Calculated properties

* Nb2Mn (P-3m1, No. 164): SevenNet-0 (machine-learned potential) modulus of rigidity (Hill average) 27.40 GPa, E_Hill 77.51 GPa, stiffness matrix element C11 173.6 GPa, stiffness matrix element C12 124.8 GPa, stiffness matrix element C13 137.7 GPa, stiffness matrix element C33 239.7 GPa
* SnSi5Ge6 (Pm, No. 6): DFT (PBE) computed E_gap 0.2 eV
* scheelite-type SrMoO4(001) slab, 9.1 Å film: DFT (PBE) surface energy γ 0.4 J/m²
* rutile GeO2(100) slab (P42/mnm, No. 136), 6.6 Å film: r2SCAN meta-GGA surface energy γ 1.2 J/m²
* LuBiAl2O6 (R3), Sc substituting for Bi, 1 in 4: r2SCAN meta-GGA unit-cell parameter a 5.261 Å, lattice parameter c 12.97 Å, average bond length at the dopant site (6 nearest neighbors) 2.202 Å, change in average atomic volume -1.351 %
* IrPtSi2 (Pmn21): PET-MAD-S 1.6 (machine-learned potential) modulus of rigidity (Hill average) 102.2 GPa, E_Hill 257.7 GPa, Voigt-Reuss-Hill Poisson ratio ν_VRH 0.262, longitudinal wave speed cL in a polycrystal 5.013 km/s, isotropic aggregate VS 2.849 km/s, θD from the mean sound velocity 385.6 K
* GeSi6C (Pm, No. 6), antimony substitutional on germanium, 1 in 4: DFT (PBE) (remark: doubtful: it includes the strain energy of another functional's geometry) substitutional energy 1.0 eV
* fluorite CdF2 (Fm-3m), (111) surface, 9.3 Å film: revTPSS E_vac − E_VBM 8.2 eV; vs lab value: CdF2 (Fm-3m): ionisation energy = 11.7 eV (photoemission threshold, Ar-sputtered and annealed surface, UPS)
* NbSb2 (C2/m, No. 12): DFT (PBE) unit-cell parameter a 10.35 Å, unit-cell edge length b 3.669 Å, lattice parameter c 8.412 Å, β angle of the conventional unit cell 120.1 °; vs lab value: a = 10.233, b = 3.63, c = 8.329 Å (powder X-ray diffraction, on the paper's own axes)
* CoRu(11-20) slab (R-3m, No. 166), 6.4 Å film: DFT (PBEsol) (remark: doubtful) net magnetic moment μ 0.7 μB per atom
* Y2ScInN4 (Pmmm, No. 47): DFT (PBE) unit-cell parameter a 3.388 Å, unit-cell edge length b 4.752 Å, lattice parameter c 6.756 Å
* Ga3AlP3As (Cm, No. 8): DFT (PBEsol) unit-cell parameter a 12.90 Å, unit-cell edge length b 3.889 Å, lattice parameter c 6.736 Å, volumetric mass density 4.033 g/cm³, ⟨dNN⟩ 2.365 Å, average distance between Al and its 4 nearest neighbours 2.376 Å